First-principles data

* NaRuF6 in R-3, -0.5% biaxial strain in the (0001) plane: r2SCAN+rVV10 largest spin moment on one atom 2.188 μB
* Na2MnSnCl6 in No. 146, on the lattice of Na2MnSnBr6: DFT (LDA) largest spin moment on one atom 4.300 μB
* Mg2Sc2MoWO8 in No. 12: optB86b-vdW (remark: not the ground state; doubtful: the run may have ended in a false, metastable or unconverged electronic or spin state) largest spin moment on one atom 0.043 μB
* Mg3Mn3Se4Te2 in P3m1, +3% biaxial strain in the (0001) plane, other dimensions held: AM05+U (remark: not the ground state) largest spin moment on one atom 4.602 μB
* Cu2FeCl4 in I-42m: LDA+U largest spin moment on one atom 3.691 μB
* orthorhombic CuGeO3, +1% biaxial strain in the (001) plane, other dimensions held: HSE03 (remark: not the ground state) largest spin moment on one atom 0.773 μB
* Cd2MnI2Cl4 in No. 12: MS2 largest spin moment on one atom 4.513 μB
* Mn3V2O8 in No. 2, on the lattice of Zn3V2O8: MS0 largest spin moment on one atom 4.418 μB; vs experiment: unstrained Mn3V2O8 (Cmce): ordered moment = 3.9 μB (for Mn, 3.04 K, neutron powder diffraction)
* Sc2NbVO7 in No. 8: vdW-DF-cx largest spin moment on one atom 1.564 μB
* MgCuF4 in No. 14, on the lattice of MgAgF4: hybrid DFT (HSE06) largest spin moment on one atom 0.845 μB
* NiTa2O6 in No. 12: hybrid DFT (HSE06) largest spin moment on one atom 1.771 μB; vs experiment: NiTa2O6 (tri-rutile, P42/mnm): ordered moment = 1.93 μB (for Ni, 2 K, neutron powder diffraction)
* CaReF6 in No. 148, -2% biaxial strain in the (11-20) plane: DFT (LDA) largest spin moment on one atom 2.439 μB
* VIn3O4Cl4 in No. 42: BEEF-vdW largest spin moment on one atom 1.838 μB
* CoSnCl2F4 in P-1: HSEsol largest spin moment on one atom 2.699 μB, energy of mixing from CoSnF6 and CoSnCl6 in the R-3 structure 44.08 meV/atom
* spinel Ni2GeO4, at 8 GPa: MS-B86bl largest spin moment on one atom 1.648 μB; vs experiment: Ni2GeO4 (spinel, Fd-3m) at ambient pressure: ordered moment = 2.2 μB (for Ni, neutron diffraction)
* KErTe2 in No. 166: DFT (r2SCAN) (remark: doubtful: the cell isn't fully relaxed) largest spin moment on one atom 2.876 μB
* TiVO3 in No. 161: hybrid DFT (HSE06) (remark: not the ground state) largest spin moment on one atom 2.246 μB, energy of mixing from V2O3 and Ti2O3 in the R-3c structure -51.95 meV/atom
* hexagonal Gd2O3: DD-r2SCANH largest spin moment on one atom 6.936 μB
* SrMnSn in No. 129: hybrid DFT (HSE06) largest spin moment on one atom 4.336 μB
* Mg2Mn3O8 in No. 186: DFT (LDA) largest spin moment on one atom 2.673 μB
* Ce2O2Se in P-3m1: hybrid DFT (HSE06) largest spin moment on one atom 0.942 μB
* MnO in No. 36, -2% biaxial strain in the (001) plane: r2SCAN0 largest spin moment on one atom 4.246 μB, energy relative to the unstrained cell 4.823 meV/atom, mean in-plane stress, positive in tension -2.993 GPa; vs experiment: unstrained MnO (Fm-3m): ordered moment = 4.58 μB (for Mn)
* CsNaMoCl6 in P312: r2SCAN+rVV10 largest spin moment on one atom 1.521 μB
* SrMn2Sb2 in No. 139, at 0.5 GPa: DFT (r2SCAN) largest spin moment on one atom 4.207 μB